Computed values

We ran DFT (LDA) on PbHgS2 (R3m) (at 4.5 GPa) and found that its V/N is 21.1 Å3/atom.
In the lab, GaSb (F-43m) shows a shear modulus of 34.2 GPa (isotropic average of measured elastic constants), a Young's modulus of 85 GPa (polycrystal, 298 K), a C11 of 88.39 GPa (single crystal, 298 K), a C12 of 40.4 GPa (ZnS type, single crystal, adiabatic), a C44 of 43.22 GPa (single crystal, 300 K) and a Poisson's ratio of 0.3 (sphalerite). We ran DFT-PBEsol on GaSb-I and found that its shear modulus (VRH average) is 31.33 GPa, its VRH-averaged elastic modulus E is 78.15 GPa, its elastic constant C11 is 80.92 GPa, its elastic constant C12 is 36.88 GPa, its elastic constant C44 is 39.67 GPa and its isotropic Poisson ratio (VRH) is 0.247.